Calculated properties

PBEsol gives Sc3O [P6322] (+0.5% biaxial strain in the (0001) plane) a near-Fermi-level density of states (DOS, window half-width ≈ 0.2 eV) of 1.408 states/eV per atom, an energy difference ΔE with respect to the unstrained lattice of 0.347 meV atom⁻¹ and an average in-plane stress (σxx + σyy)/2 (tensile > 0) of 0.949 GPa.

LDA predicts that SrAuO₂ [R3̄m, no. 166] has a near-Fermi-level density of states (DOS, window half-width ≈ 0.2 eV) of 1.401 states/eV per atom and a mean Fermi velocity ⟨vF⟩ of 1.518 10⁵ m/s.

AM05 gives V2W2C3 [C2/m] a near-Fermi-level density of states (DOS, window half-width ≈ 0.2 eV) of 0.519 states/eV per atom.

r²SCAN gives Zn₃Ge [P6₃/mmc, no. 194] a near-Fermi-level density of states (DOS, window half-width ≈ 0.2 eV) of 0.314 states/eV per atom.

In experiments on unstrained MnSn2 (I4/mcm), the ordered moment is 2.33 μB (for Mn). SCAN predicts that MnSn₂ [I4/mcm, no. 140] (+1.6% uniaxial strain along [001]) has a near-Fermi-level density of states (DOS, window half-width ≈ 0.2 eV) of 0.461 states/eV per atom, a spin polarization ratio near the Fermi energy of -12.78 % and a largest local spin magnetic moment μ_spin of 2.714 μB.

Experimentally, unstrained Mn2AlB2 (Cmmm) has an ordered moment of 0.71 μB (for Mn, 1.6 K, neutron powder diffraction). r²SCAN gives Mn₂AlB₂ MAB phase (+2.4% biaxial strain in the (001) plane, other dimensions held) a near-Fermi-level density of states (DOS, window half-width ≈ 0.2 eV) of 0.748 states/eV per atom, a spin polarization ratio near the Fermi energy of -43.07 %, a largest local spin magnetic moment μ_spin of 2.232 μB, an energy difference ΔE with respect to the unstrained lattice of 33.83 meV atom⁻¹ and an average in-plane stress (σxx + σyy)/2 (tensile > 0) of -2.587 GPa.

TM gives VRh3 [Pm-3m] (+2.4% biaxial strain in the (111) plane) a near-Fermi-level density of states (DOS, window half-width ≈ 0.2 eV) of 0.615 states/eV per atom, a mean Fermi velocity ⟨vF⟩ of 4.621 10⁵ m/s, an energy difference ΔE with respect to the unstrained lattice of 27.64 meV atom⁻¹ and an average in-plane stress (σxx + σyy)/2 (tensile > 0) of 13.46 GPa.

revTPSS predicts that PtPd₃Ni₂Si₃ [Amm2, no. 38] (-0.75% biaxial strain in the (001) plane) has a near-Fermi-level density of states (DOS, window half-width ≈ 0.2 eV) of 0.231 states/eV per atom.